Within PET-OMAD-S+D3(BJ) (machine-learned potential), Al2GaN3 [P3m1] is found to have an atomic volume of 10.6 A^3/atom.
Within r2SCAN+rVV10, NaN3 [R-3m] ((0001)-plane biaxial strain: -0.8%) is found to have an atomic volume of 13.7 A^3/atom.
Experiment gives unstrained Na2Te (Fm-3m) a volume of 32.42 Å³/atom (diffraction). Within DFT (PBEsol), Na2Te [Fm-3m] (-0.8% biaxial strain in the (001) plane) is found to have an atomic volume of 31.3 A^3/atom.
Measurements on Si2N2O (Cmc21) at ambient pressure find a volume of 11.82 Å³/atom (diffraction). Within DFT (PBEsol), sinoite (Si2N2O) (external pressure of 6 GPa) is found to have an atomic volume of 11.4 A^3/atom.
Within PET-MAD-S 1.6+D3(BJ) (machine-learned potential), ordered In0.5Ga0.5N [P3m1] ((0001)-plane biaxial strain: -2%) is found to have an atomic volume of 12.9 A^3/atom.
Experiment gives MoB2 (P6/mmm) a volume of 8.14 Å³/atom (diffraction). Within DFT (PBEsol), rhombohedral MoB2 is found to have an atomic volume of 9.0 A^3/atom.
Experimentally, RbBr (Fm-3m) at ambient pressure has a volume of 40.65 Å³/atom (diffraction). rock-salt RbBr [Fm-3m] (at 3 GPa) was studied in PET-OMAD-S (machine-learned potential), where its atomic volume equals 34.6 A^3/atom.
half-Heusler ZnLiAs [F-43m] was studied in LAK, where its atomic volume equals 17.9 A^3/atom.